At the MACE-MPA-0+D3(BJ) (machine-learned potential) level, Cs3AgO [P63/mmc] (-2% biaxial strain in the (10-10) plane) shows an energy relative to the unstrained cell of 2.841 meV/atom and a mean in-plane stress, positive in tension of -0.611 GPa.
According to PBEsol, wurtzite aluminium nitride (+3% axial strain along [11-20] at fixed cross-section) has a hole mass (harmonic mean over directions) of 0.638 m_e, an energy relative to the unstrained cell of 10.51 meV/atom and a uniaxial stress, positive in tension of 10.66 GPa.
At the r2SCAN level, TaWMo [P3m1] shows a density of states within about 0.2 eV of the Fermi level of 0.693 states/eV per atom and a mean Fermi velocity of 5.672 10⁵ m/s.
According to PBEsol, Ta3Nb3Ga2 [Pmm2] ([100] axis strained uniaxially by -1%) has a density of states within about 0.2 eV of the Fermi level of 1.292 states/eV per atom, an energy relative to the unstrained cell of 1.327 meV/atom and a uniaxial stress, positive in tension of -2.573 GPa.
According to PBE, silicon(IV) oxide [P6_322] (4 GPa) has a volume of 14.7 Å³/atom. Experiment gives SiO2 (P3221) at ambient pressure a volume of 12.58 Å³/atom (298 K, diffraction).
At the PET-MAD-S 1.6 (machine-learned potential) level, WMoN2 [P3m1] shows a lowest optical phonon at the zone centre (negative if imaginary) of 78.50 cm⁻¹.
At the SevenNet-l3i5 (machine-learned potential) level, Ni2GeSi [Pmc2_1] shows a volume of 12.8 Å³/atom.
At the rVV10 level, Ge4SSe3 [Pm] shows a lowest optical phonon at the zone centre (negative if imaginary) of 27.53 cm⁻¹.
At the r2SCAN level, GeSb2Te4 [I-4m2] shows a lattice constant a of 6.079 Å, a lattice constant c of 12.04 Å, a density of 6.169 g/cm³, a mean distance to the nearest neighbour of 3.008 Å, a shortest distance from Te to its first shell of neighbours of 2.966 Å and a longest distance from Te to its first shell of neighbours of 3.055 Å. Measurements on GeSb2Te4 (stable, layered, R-3m) find a density of 6.467 g/cm³ (calculated from lattice parameters).
According to WC, a freestanding sheet of Bi4Te3Se3 (biaxial strain ε∥ = +0.75%) has a mean electron mass of 0.09 m_e.
According to PBEsol, gold dialuminide [Fm-3m] (lattice fixed to that of AuIn2) has a bulk modulus of 14 GPa.
According to PBEsol, zincblende mercury(II) selenide [F-43m] ((001) in-plane biaxial strain of -0.75%) has an energy relative to the unstrained cell of 0.368 meV/atom and a mean in-plane stress, positive in tension of -0.277 GPa.
According to r2SCAN+D4, Na2NI [P-6m2] (remark: doubtful: it includes the strain energy of another functional's geometry) has an energy of formation of -0.75 eV/atom.
At the LDA level, MgGeO2 [P4/nmm] shows a mean electron mass of 0.40 m_e.
At the r2SCAN level, Cu2InAlO4 [P-3m1] ([1-100] axis strained uniaxially by +1.2%) shows an energy relative to the unstrained cell of 0.831 meV/atom and a uniaxial stress, positive in tension of 1.865 GPa.
According to PBEsol0, CdZnNbVO7 [P1] ((001) in-plane biaxial strain of -3%) has a computed smallest direct gap of 5.199 eV.